{"formula": "GeRu2O6", "sg": "P-421m", "xc": "r2SCAN", "volume [Å^3/atom]": 10.1}
{"formula": "orthorhombic Ni2Ga2O5", "sg": "I2_12_12_1", "xc": "r2SCAN+U", "calculated density [g/cc]": 6.26, "energy above the lowest-energy combination of other phases [meV/atom]": 21}
{"formula": "orthorhombic TaMnAl", "sg": "Cmcm", "xc": "r2SCAN", "largest atom-resolved magnetic moment [μB]": 2.90, "net magnetization [T]": 0.00, "magnitude of the spin polarization at the Fermi level [%]": 0.00, "magnetic energy difference ΔE = E_other − EFM (lowest-energy other order) [meV per magnetic atom]": -144}
{"formula": "orthorhombic Y2ZnGeO6", "sg": "Ibca", "xc": "r2SCAN", "net spin moment [Bohr magnetons per atom]": 0.00}
{"formula": "monoclinic ZrTa2Ge3", "sg": "P2_1/c", "xc": "r2SCAN", "calculated density [g/cc]": 10.57, "energy above the lowest-energy combination of other phases [meV/atom]": 64, "total density of states (TDOS) at EF [per eV per atom]": 0.33}
{"formula": "D019 Mn3Ge", "experiment": "ordered moment = 2 μB (hexagonal, for Mn, neutron diffraction); Mn3Ge (D0_22, I4/mmm): saturation magnetisation = 0.09 T (298 K)", "xc": "r2SCAN", "largest atom-resolved magnetic moment [μB]": 3.67, "net magnetization [T]": 0.56, "magnitude of the spin polarization at the Fermi level [%]": 27, "magnetic energy difference ΔE = E_other − EFM (lowest-energy other order) [meV per magnetic atom]": -88}
{"formula": "orthorhombic BaSrIn2Se5", "sg": "Cmc2_1", "xc": "r2SCAN", "volume [Å^3/atom]": 31.2}
{"formula": "orthorhombic ordered MgTe0.5Se0.5", "sg": "Pna2_1", "xc": "HSE06", "calculated minimum vertical gap between the valence and conduction bands [eV]": 3.36, "calculated density [g/cc]": 3.55}
{"formula": "half-Heusler LiInGe", "xc": "G0W0@HSE06 with spin-orbit coupling", "signed inversion gap at the G0W0 level (negative when bands are inverted) [eV]": 0.09, "classification margin from one-shot GW [eV]": 0.09, "persistent inversion energy in the single-shot GW approximation [eV]": 0.09}
{"formula": "Zr3Tl2B4", "sg": "P-3m1", "case": "(0001) surface", "xc": "r2SCAN", "E_surf [J/m²]": 0.21}
{"formula": "monoclinic Pt2IrO6", "sg": "C2/m", "xc": "r2SCAN", "net spin moment [Bohr magnetons per atom]": 0.00}
{"formula": "orthorhombic Sc2Ag3Ge3", "sg": "Amm2", "xc": "r2SCAN", "calculated density [g/cc]": 7.18, "energy above the lowest-energy combination of other phases [meV/atom]": 98, "E_coh [eV per atom]": 3.89, "total density of states (TDOS) at EF [per eV per atom]": 0.43}
{"formula": "cubic CrFeAl2", "sg": "Fm-3m", "xc": "r2SCAN", "largest atom-resolved magnetic moment [μB]": 3.03, "net magnetization [T]": 0.74, "magnitude of the spin polarization at the Fermi level [%]": 37, "magnetic energy difference ΔE = E_other − EFM (lowest-energy other order) [meV per magnetic atom]": 201}
{"formula": "monoclinic Ga3Bi5", "sg": "C2/m", "case": "without spin polarization", "xc": "r2SCAN+rVV10", "calculated density [g/cc]": 8.88, "E_coh [eV per atom]": 2.72, "total density of states (TDOS) at EF [per eV per atom]": 0.116}
{"formula": "triclinic KCd2MnO4(OH)4", "sg": "P-1", "xc": "r2SCAN", "calculated minimum vertical gap between the valence and conduction bands [eV]": 0.59}
{"formula": "Sr2AlIrS5", "sg": "P2/c", "xc": "r2SCAN", "ΔEf [eV per atom]": -1.54}
{"formula": "tetragonal AgCuCdSiSe4", "sg": "I-4", "xc": "r2SCAN", "volume [Å^3/atom]": 23.9}
{"formula": "troilite ferrous sulfide", "experiment": "volume = 15.09 Å³/atom (diffraction)", "xc": "r2SCAN", "volume [Å^3/atom]": 15.1}
{"formula": "orthorhombic BaMnSbSe4", "sg": "Pnnm", "xc": "r2SCAN", "volume [Å^3/atom]": 32.5}
{"formula": "zinc-blende magnesium selenide", "xc": "r2SCAN+rVV10", "largest squared coupling factor of the thickness-shear mode [%]": 3.8, "highest e31,f of a substrate-clamped film [C m⁻²]": 0.25, "maximum energy harvesting figure of merit e31,f²/ε [GPa]": 1.1}
{"formula": "half-Heusler LiMgP", "sg": "F-43m", "xc": "r2SCANh", "net spin moment [Bohr magnetons per atom]": 0.00}
{"formula": "monoclinic LiMnMoO4F", "sg": "Cc", "xc": "r2SCAN", "calculated density [g/cc]": 3.66, "E_coh [eV per atom]": 5.20}
{"formula": "tetragonal Cu6In", "sg": "P4/nmm", "xc": "r2SCAN", "volume [Å^3/atom]": 12.8}
{"formula": "monoclinic AuIrO4", "sg": "P2_1/c", "xc": "r2SCAN+rVV10", "ΔEf [eV per atom]": -0.53}
{"formula": "cubic LuCu7O12", "sg": "Im-3", "xc": "r2SCAN+U, under hydrostatic pressure", "bulk modulus under hydrostatic pressure [GPa]": 209}
{"formula": "trigonal Pd3C2", "sg": "P31m", "xc": "r2SCAN", "calculated density [g/cc]": 8.58, "energy above the lowest-energy combination of other phases [meV/atom]": 184, "E_coh [eV per atom]": 5.32, "total density of states (TDOS) at EF [per eV per atom]": 0.83}
{"formula": "monoclinic La5YGe4", "sg": "P2_1/m", "xc": "r2SCAN", "calculated density [g/cc]": 5.91, "energy above the lowest-energy combination of other phases [meV/atom]": 63, "E_coh [eV per atom]": 4.79, "total density of states (TDOS) at EF [per eV per atom]": 0.44}
{"formula": "trigonal Mn5P2Te2", "sg": "P-3m1", "xc": "HSE06", "calculated Eg [eV]": 0.65}
{"formula": "Zn3TeSe2O4", "sg": "P1", "xc": "r2SCAN+rVV10", "ΔEf [eV per atom]": -1.12}
{"formula": "tetragonal LiBe4P3", "sg": "I-4m2", "xc": "HSE06", "calculated minimum vertical gap between the valence and conduction bands [eV]": 1.63}
{"formula": "monoclinic Cu3MgRh2O6", "sg": "C2/m", "xc": "r2SCAN", "volume [Å^3/atom]": 11.4}
{"formula": "Sr3TaO5", "sg": "P-3", "xc": "r2SCAN", "calculated density [g/cc]": 5.41, "energy above the lowest-energy combination of other phases [meV/atom]": 89, "E_coh [eV per atom]": 6.09, "total density of states (TDOS) at EF [per eV per atom]": 0.07}